We ran GGA-PBE on the (001) europium telluride surface (Fm-3m, No. 225) (film 15.9 angstroms in thickness) and found that its EA is 3.6 eV.
When the (11-20) InGaAs2 surface (P3m1, No. 156) (film 6.3 angstroms in thickness) is calculated with GGA-PBE, the EA is 4.3 eV.
We ran r2SCAN meta-GGA on the (001) surface of IrSi (P213) (4.7 Å film) and found that its EA is 4.7 eV.
Experimentally, RbCl (Fm-3m) has an electron affinity of 0.5 eV (film, photoelectric yield with synchrotron radiation). When the (001) rock-salt rubidium chloride surface (Fm-3m, No. 225) (film 16.4 angstroms in thickness) is calculated with GGA-PBEsol, the EA is 1.3 eV.
Measurements on NaI (Fm-3m) find an electron affinity of 1.5 eV. We ran GGA-PBEsol on the (110) rock-salt sodium iodide surface (film 9.0 angstroms in thickness) and found that its EA is 2.4 eV.
When the (110) germanium disulfide-II surface (film 9.8 angstroms in thickness) is calculated with GGA-PBE, the EA is 4.6 eV.
We ran PBE+D3(BJ) on a sheet of InGaSe2 (Pm, No. 6) (1 monolayer) and found that its EA is 4.2 eV.
We ran DFT-LDA on the (101) KAlTe2 surface (I4/mcm, No. 140) (film 10.7 angstroms in thickness) and found that its EA is 3.1 eV.
We ran PBE+D4 on the (100) HgZn2S2Se surface (Imm2, No. 44) (film 7.9 angstroms in thickness) and found that its EA is 4.2 eV.
We ran r2SCAN meta-GGA on the (100) Cd2HgSSe2 surface (Imm2, No. 44) (film 6.4 angstroms in thickness) and found that its EA is 4.3 eV.
When a (110) film of GaSb (about 11 Å thick) is calculated with SCAN, the EA is 4.2 eV.
When the (11-20) Pb2SSe surface (R-3m, No. 166) (film 4.3 angstroms in thickness) is calculated with GGA-PBE, the EA is 3.1 eV.
When a sheet of WSSe (P-3m1, No. 164) (2-layer-thick film) is calculated with HSE06@PBE, the EA is 3.1 eV.
When the (110) Cs2ScInF6 surface (Fm-3m, No. 225) (film 6.7 angstroms in thickness) is calculated with GGA-PBE, the EA is 1.5 eV.
When GaP (F-43m) is measured, the electron affinity is 4 eV (300 K). When the (10-10) wurtzite gallium phosphide surface (film 6.7 angstroms in thickness) is calculated with HSE06@PBE, the EA is 3.5 eV.
When a sheet of In2SeS (Pm) (2 layers) is calculated with rev-vdW-DF2, the EA is 4.9 eV.
We ran HSE06@PBE on the (11-20) surface of SrPbTe2 (R-3m) (4.7 Å film) and found that its EA is 2.5 eV.
When the (111) carbon surface (Fd-3m, No. 227) (8.2-Å-thick slab passivated with hydrogen) is calculated with rev-vdW-DF2, the EA is 1.4 eV.
We ran LAK on a sheet of ZrSn3Se8 (P-3m1, No. 164) (2-layer-thick film) and found that its EA is 5.6 eV.
We ran DFT-LDA on a sheet of Bi2Sb2SeTe5 (Pm, No. 6) (1 monolayer) (remark: doubtful) and found that its EA is 4.5 eV.
As measured, Si3N4 (amorphous) has an electron affinity of 2 eV. When the (0001) beta-silicon nitride surface (P63/m, No. 176) (film 7.3 angstroms in thickness) is calculated with SCAN, the EA is 3.8 eV.
We ran PBE0@PBE on a sheet of Ag4BrClI2 (I4mm, No. 107) (1 monolayer) (remark: doubtful) and found that its EA is 3.8 eV.
When a sheet of rhombohedral CrCl3 (R-3) (2 layers) is calculated with r²SCAN+rVV10, the EA is 4.9 eV.
When the (11-20) CaCdAsBr surface (P-6m2, No. 187) (film 7.2 angstroms in thickness) is calculated with GGA-PBEsol, the EA is 2.8 eV.